Calculated properties

Q: What does PET-OMAD-S+D3(BJ) (machine-learned potential) give for AlCl3 (aluminum chloride) (space group C2/m) (+0.5% [010] uniaxial strain)?
A: The volume is 21 Å³ per atom.
Experiment gives unstrained AlCl3 (C2/m) a volume of 22.09 Å³/atom (diffraction).

Q: What does PBE+U give for KNiCrF6 (space group Imma)?
A: The lattice constant a is 7.228 Å, the lattice constant b is 7.371 Å and the lattice constant c is 10.40 Å.

Q: What does DFT-PBE give for PdPtGeSi (space group Pm) (pressure: 5 GPa)?
A: The density of states at the Fermi level is 0.252 states/eV per atom.

Task: estimate the DFT-PBE result for YTaN2F2 (space group P-4m2).
Answer: calculated band gap 2.0 eV

Q: What does SevenNet-l3i5 (machine-learned potential) give for Ni2TlSe2 (space group I4/mmm)?
A: The volume is 20 Å³ per atom.
As measured, Ni2TlSe2 (I4/mmm) has a volume of 20.04 Å³/atom (diffraction).

Q: What does PET-OMat-S (machine-learned potential) give for In2CoNiBi2 (space group R3m)?
A: The energy of formation is 0.1 eV per atom.

Task: estimate the DFT (LDA) result for gamma-titanium aluminide.
Answer: lowest optical phonon at the zone centre (negative if imaginary) 271.6 cm⁻¹

Q: What does SevenNet-0 (machine-learned potential) give for ZrSnSi2O8 (space group Immm)?
A: The volume is 10 Å³ per atom.

Task: estimate the GW (G0W0 from PBE) result for zinc-blende SiGe (space group F-43m).
Answer: calculated smallest direct gap 2.309 eV

Task: estimate the DFT-r2SCAN result for CaAl2ZrO6 (space group P4/mmm).
Answer: hole mass (harmonic mean over directions) 0.794 m_e

Q: What does PET-OMat-S (machine-learned potential) give for LaAu (space group Cmcm) ((001) plane strained biaxially by +1%, remaining dimensions unchanged)?
A: The energy relative to the unstrained cell is 2.260 meV/atom and the mean in-plane stress, positive in tension is 1.270 GPa.

Task: estimate the LAK result for a 2D slab of WSeS (tungsten sulfoselenide) (uniaxially strained by +0.75% along a shortest lattice vector).
Answer: hole mass (harmonic mean over directions) 0.416 m_e